First-principles data

With DFT (r2SCAN), we obtain for Co_Si (site 1 of 3) in open-framework silicon (Si24) (Cmcm) (1-in-60 replacement) a calculated maximum gap around the Fermi energy of 0.303 eV and a calculated HOMO-LUMO gap of 0.303 eV. Measurements on undoped Si (Cmcm) find a band gap of 1.29 eV (powder, optical absorption edge).

With hybrid DFT (HSE06), we obtain for As substituting for P in Mg2PN3 (Cmc21) (12.5% As) a calculated maximum gap around the Fermi energy of 4.921 eV and a calculated HOMO-LUMO gap of 4.921 eV. When undoped Mg2PN3 (Cmc21) is measured, the band gap is 5.3 eV (powder, N K-edge X-ray emission and absorption spectroscopy).

With hybrid DFT (HSE06), we obtain for Ga3AlSb4 (P-4m2) a calculated maximum gap around the Fermi energy of 1.021 eV and a calculated HOMO-LUMO gap of 1.021 eV.

Calculations on C substituting for N in Zn2GeSiN4 (I-42m) (1 in 16) with hybrid DFT (HSE06) (remark: doubtful: the run may have ended in a false, metastable or unconverged electronic or spin state) yield a calculated maximum gap around the Fermi energy of 2.063 eV, a calculated HOMO-LUMO gap of 0.000 eV, a net spin magnetic moment per cell of 0.000 Bohr magnetons and a maximum atom-resolved spin moment of 0.000 Bohr magnetons.

With hybrid DFT (HSE06), we obtain for AgAlGeO₄ (I4̄) a calculated maximum gap around the Fermi energy of 3.462 eV and a calculated HOMO-LUMO gap of 3.462 eV.

Calculations on B3 beryllium selenide with WC yield a calculated maximum gap around the Fermi energy of 3.706 eV and a calculated HOMO-LUMO gap of 3.706 eV. When it is measured, the band gap is 4.2 eV.

With DFT (PBEsol), we obtain for Ge_B (site 5 of 5) in magnesium heptaboride (Imma) (1-in-56 replacement) (remark: doubtful: it relaxed to a cell whose proportions differ from the given one's by over 8%) a calculated maximum gap around the Fermi energy of 1.237 eV and a calculated HOMO-LUMO gap of 0.000 eV. As measured, undoped MgB7 (Imma) has a band gap of 1.9 eV (single crystal, UV-vis spectroscopy).

Calculations on In₃GaP₃As (Amm2) with r2SCAN+D3(BJ) yield a calculated maximum gap around the Fermi energy of 0.907 eV and a calculated HOMO-LUMO gap of 0.907 eV.

Calculations on LiCd2AlSe4 (I-4) with hybrid DFT (HSE06) yield a calculated maximum gap around the Fermi energy of 2.722 eV and a calculated HOMO-LUMO gap of 2.722 eV.

With HISS, we obtain for Ru_Ag in chalcopyrite silver aluminum telluride (1-in-8 replacement) a calculated maximum gap around the Fermi energy of 2.337 eV, a calculated HOMO-LUMO gap of 2.337 eV, a net spin magnetic moment per cell of 3 Bohr magnetons and a maximum atom-resolved spin moment of 2.397 Bohr magnetons. Experiment gives undoped AgAlTe2 (chalcopyrite, I-42d) a band gap of 2.27 eV (300 K).

With DFT (r2SCAN), we obtain for Re substituting for Sn in pyrochlore La2Sn2O7 (1 in 8) (remark: doubtful) a calculated maximum gap around the Fermi energy of 1.746 eV. In experiments on undoped La2Sn2O7 (pyrochlore, Fd-3m), the band gap is 4.3 eV.

Calculations on Ge_Ga in SrGaSiH (P3m1) (1-in-9 replacement) with WC yield a calculated maximum gap around the Fermi energy of 0.210 eV and a calculated HOMO-LUMO gap of 0.000 eV.

Calculations on Ba_K (site 2 of 2) in K₂Li₄AsSb (Pmm2) (1-in-8 replacement) with hybrid DFT (HSE06) (remark: doubtful: the moment doesn't fit the electron count, so bands are partly filled on this k-mesh) yield a calculated maximum gap around the Fermi energy of 0.933 eV, a calculated HOMO-LUMO gap of 0.000 eV, a net spin magnetic moment per cell of 0.750 Bohr magnetons and a maximum atom-resolved spin moment of 0.142 Bohr magnetons.

Calculations on W_Mo (8-fold site) in a sheet of MoSTe (1-in-12 replacement) with DFT (PBEsol) yield a calculated maximum gap around the Fermi energy of 1.233 eV and a calculated HOMO-LUMO gap of 1.233 eV.

With r2SCAN+rVV10, we obtain for Br_S (site 6 of 7) in W₃MoS₇Se (Pm) (1-in-28 replacement) a calculated maximum gap around the Fermi energy of 0.953 eV and a calculated HOMO-LUMO gap of 0.000 eV.

Calculations on Bi₃SbSe₃Te₃ (Cm) with r2SCAN+D3(BJ) yield a calculated maximum gap around the Fermi energy of 0.540 eV and a calculated HOMO-LUMO gap of 0.540 eV.